| formula | symmetry | case | experiment | method | remark | result |
|---|---|---|---|---|---|---|
| Ba2SrCl6 | Immm | La dopant on a Sr site, 1 out of 4 | - | AM05 | - | calculated max. energy gap near E_F 5.123 eV; calculated gap between the highest occupied and lowest unoccupied levels 0.043 eV |
| alpha-Si3N4 | - | Se dopant on a Si site (site 1 of 2), 1 out of 12 | undoped Si3N4 (P31c): optical gap = 5.6 eV (powder, diffuse reflectance edge) | HISS | - | calculated max. energy gap near E_F 4.232 eV; calculated gap between the highest occupied and lowest unoccupied levels 4.232 eV |
| CsGeBrI2 | P1 | - | - | r2SCAN meta-GGA | - | calculated max. energy gap near E_F 0.574 eV; calculated gap between the highest occupied and lowest unoccupied levels 0.574 eV |
| CaHe2ZrF6 | Fm-3m | neutral Ca vacancy, 40-atom cell | - | r2SCAN+D3(BJ)-ATM | doubtful: the cell's symmetry or starting geometry may have kept it from a lower structure | calculated max. energy gap near E_F 7.510 eV; calculated gap between the highest occupied and lowest unoccupied levels 0.000 eV |
| HgZnSeTe | Pm | neutral Te vacancy (next to 2 Hg and 2 Zn), 24-atom cell | - | TPSSh | - | calculated max. energy gap near E_F 0.910 eV; calculated gap between the highest occupied and lowest unoccupied levels 0.910 eV |
| chalcopyrite CdSnP2 | - | Co dopant on a Cd site, 1 out of 8 | undoped CdSnP2 (I-42d): band gap = 1.2 eV | DD-r2SCANH | - | calculated max. energy gap near E_F 1.270 eV; calculated gap between the highest occupied and lowest unoccupied levels 1.270 eV; net magnetic moment of the simulation cell (spin only) 3 μB; largest atomic spin magnetic moment 2.455 μB |
| Zn2MnPN4 | Fmm2 | - | - | r2SCAN+rVV10 | - | calculated max. energy gap near E_F 0.797 eV; calculated gap between the highest occupied and lowest unoccupied levels 0.208 eV |
| BeHgGeSe4 | I-4 | neutral Ge-on-Be antisite, periodic cell with 35 atoms | - | HISS | doubtful | calculated max. energy gap near E_F 1.159 eV |
| Na4NpO5 | I4/m | Cl dopant on an O site (6-fold site), 1 out of 20 | - | HSE06 hybrid DFT | doubtful | calculated max. energy gap near E_F 2.294 eV |
| K3Ni2F7 | I4/mmm | Ba substituting for K (9-fold site), 1 in 6 | - | HSE06 hybrid DFT | not the ground state | calculated max. energy gap near E_F 3.594 eV; calculated gap between the highest occupied and lowest unoccupied levels 0.000 eV; net magnetic moment of the simulation cell (spin only) 7 μB; largest atomic spin magnetic moment 1.700 μB |
| Sr2GeS4 | P21/m | Ca substituting for Sr (site 2 of 2), 1 in 8 | - | DFT-LDA | - | calculated max. energy gap near E_F 2.049 eV; calculated gap between the highest occupied and lowest unoccupied levels 2.049 eV |
| Ca4TiN4 | P-1 | Sc dopant on a Ti site, 1 out of 4 | - | r2SCAN meta-GGA | - | calculated max. energy gap near E_F 1.755 eV; calculated gap between the highest occupied and lowest unoccupied levels 0.000 eV |
| K3PdH5 | P4/mbm | - | - | HLE17 | - | calculated max. energy gap near E_F 3.726 eV; calculated gap between the highest occupied and lowest unoccupied levels 3.726 eV |
| SnGe11 | C2 | Sb substituting for Ge (site 4 of 6), 1 in 22 | - | HSE06 hybrid DFT | - | calculated max. energy gap near E_F 0.491 eV; calculated gap between the highest occupied and lowest unoccupied levels 0.000 eV |
| cubic Hf3N4 | - | - | band gap = 2.05 eV (soft X-ray absorption and emission spectroscopy) | HSE06 hybrid DFT | - | calculated max. energy gap near E_F 1.955 eV; calculated gap between the highest occupied and lowest unoccupied levels 1.955 eV |
| YSc3In2N6 | C2 | neutral Sc vacancy defect (site 3 of 3), periodic cell with 36 atoms | - | HSE06 hybrid DFT | doubtful: the moment doesn't fit the electron count, so bands are partly filled on this k-mesh | calculated max. energy gap near E_F 2.029 eV; calculated gap between the highest occupied and lowest unoccupied levels 0.000 eV; net magnetic moment of the simulation cell (spin only) 1.5 μB; largest atomic spin magnetic moment 0.440 μB |